Simulation summary

At the RPBE level, In4Sb3As (P-43m) shows a G_Hill of 19.26 GPa, a VRH Young's modulus of 49.07 GPa, an elastic stiffness coefficient c11 of 54.14 GPa, an elastic stiffness coefficient c12 of 27.15 GPa, an elastic stiffness coefficient c44 of 24.44 GPa and a ν (Hill average) of 0.274.
According to vdW-DF-cx, simple cubic Ge (Pm-3m) has an average volume per atom of 20.2 Å³/atom. When Ge (Fd-3m) is measured, the volume is 22.64 Å³/atom (298 K, diffraction).
According to GGA-PBEsol, vacancy-ordered double perovskite cesium hexachlorostannate(IV) (Fm3̄m) (+0.8% uniaxial strain parallel to [001]) has a static dielectric constant of 6.1.
According to r²SCAN, MgCdZn2O4 (Pm) has a lattice constant a of 5.349 Å, a b of 3.315 Å, a unit-cell edge length c of 5.821 Å, a density ρ of 5.332 g/cc, a ⟨d_NN⟩ of 1.993 Å and a ∠(a, c) of the conventional cell of 90.24 °.
At the PBE0@PBE level, wurtzite magnesium telluride shows a theoretical E_g of 3.91 eV. As measured, it has a band gap of 3.49 eV (β, wurtzite, direct).
At the GGA-PBEsol level, hexagonal TaHfC₂ (P6̄m2) shows an average volume per atom of 12.2 Å³/atom.
According to GGA-PBE, tetragonal LaScAl₂O₆ (P4/mmm) has an average volume per atom of 10.3 Å³/atom.
At the r²SCAN level, trigonal GaAlAsSb (P3m1) shows an average volume per atom of 25.9 Å³/atom.
According to PBE+U, trigonal NaMnInF₆ (P321) has a lattice constant a of 9.492 Å and a unit-cell edge length c of 4.984 Å.
At the SevenNet-l3i5 (machine-learned potential) level, cubic Al₃InP₄ (P4̄3m) (remark: without LO-TO splitting) shows an ω_max(Γ) of 392 cm-1.
According to PBE+D3(BJ), rhombohedral InGaSe₂ (R3m) (biaxial ε_∥ = -0.8%, (0001) plane) has an E_strained − E_unstrained of 1.048 meV/atom and a mean in-plane stress (negative in compression) of -0.739 GPa.
According to GGA-PBE, tetragonal tantalum monoarsenide (TaAs) (I4₁md) has an average volume per atom of 17.6 Å³/atom.
At the BLYP level, orthorhombic Al₃PAs₂ (Imm2) shows an average volume per atom of 23.3 Å³/atom.
According to GGA-PBEsol, trigonal InAlN₂ (P3m1) has a bulk modulus B of 162 GPa.
At the PBE+D3(BJ) level, hexagonal SnMoS₄ (P6̄m2) (biaxial ε_∥ = +2%, (0001) plane) shows a lowest optical-branch frequency at the BZ center (negative for an imaginary mode) of -25.12 cm-1.
At the GGA-PBE level, orthorhombic zinc silicon nitride (Pna2₁) (biaxial ε_∥ = -1%, (010) plane) shows an E_strained − E_unstrained of 2.675 meV/atom and a mean in-plane stress (negative in compression) of -3.954 GPa.
According to GGA-PBEsol, hexagonal BaTl₂ (P6₃/mmc) (biaxial ε_∥ = +1%, (0001) plane) has an E_strained − E_unstrained of 1.448 meV/atom and a mean in-plane stress (negative in compression) of 0.813 GPa.
At the GGA-PBEsol level, orthorhombic indium monoantimonide (InSb) (Pmmn) (-3% uniaxial strain parallel to [010]) shows an electronic density of states near the Fermi level (within about 0.2 eV) of 0.411 states/eV per atom.
According to GGA-PBEsol, monoclinic Au₃In₂Ag (C2/m) has an electronic density of states near the Fermi level (within about 0.2 eV) of 0.253 states/eV per atom.
According to GFN1-xTB (tight binding), 2H-aluminum monophosphide has an elastic stiffness coefficient c44 of 30.81 GPa.
According to r²SCAN, orthorhombic Pb₄C₃Ge (Amm2) (biaxial ε_∥ = -2%, (010) plane) has an average volume per atom of 21.4 Å³/atom.
At the PBE+D3 level, inverse spinel Mg2SnO4 (Imma) (+3% shear strain between [010] and [001]) shows a theoretical E_g of 2.28 eV.
At the PET-OMat-S (machine-learned potential) level, monoclinic YGa₂Al₃N₆ (Cm) shows a G_Hill of 70.85 GPa and a VRH Young's modulus of 185.3 GPa.
At the GFN1-xTB (tight binding) level, orthorhombic Si₃CGe₂ (Imm2) (-2% uniaxial strain parallel to [010]) shows an electronic density of states near the Fermi level (within about 0.2 eV) of 0.054 states/eV per atom, an E_strained − E_unstrained of 3.584 meV/atom and a σ_uniaxial (tensile > 0) of -3.166 GPa.
According to GGA-PBEsol, trigonal GaBP₂ (P3m1) (remark: without LO-TO splitting) has an ω_max(Γ) of 707 cm-1.
At the RPBE level, AgInSn (Cm) (+2% biaxial strain in the (010) plane) shows a theoretical E_g of 0.00 eV.
According to r²SCAN, cubic Cs₃CrO₃ (P2₁3) has a magnetic moment per atom of 0.43 μB/atom.
According to GGA-PBEsol, orthorhombic CsYHgSe₃ (Cmcm) (biaxial ε_∥ = -1%, (001) plane) has an electron effective mass of 0.21 mₑ.
According to GGA-PBEsol, LiSbSe2 (R-3m) has an average volume per atom of 22.4 Å³/atom.
According to MACE-MPA-0 (machine-learned potential), monoclinic In₃P₂As (Cm) has an average volume per atom of 27.6 Å³/atom.
According to PET-OMAD-S (machine-learned potential), monoclinic ScAl₂B₅P₈ (Cm) (remark: without LO-TO splitting) has an ω_max(Γ) of 683 cm-1.
At the GGA-PBE level, orthorhombic NbSiC₂ (Ima2) shows a formation energy from the elements of 0.14 eV per atom.